{"compound": "ScAs", "space_group": "P63/mmc", "method": "r2SCAN meta-GGA", "V/N [Å³/atom]": 20.7, "expt.": "ScAs (Fm-3m): volume 20.39 Å³/atom (diffraction)"}
{"compound": "AgCsTe", "space_group": "P-1", "system": "treated as non-magnetic", "method": "r2SCAN+rVV10", "V/N [Å³/atom]": 38.5}
{"compound": "VNbO5", "space_group": "P4/n", "method": "r2SCAN+rVV10", "V/N [Å³/atom]": 12.8}
{"compound": "Al3CuPN5", "space_group": "C222_1", "method": "r2SCAN meta-GGA", "V/N [Å³/atom]": 10.0}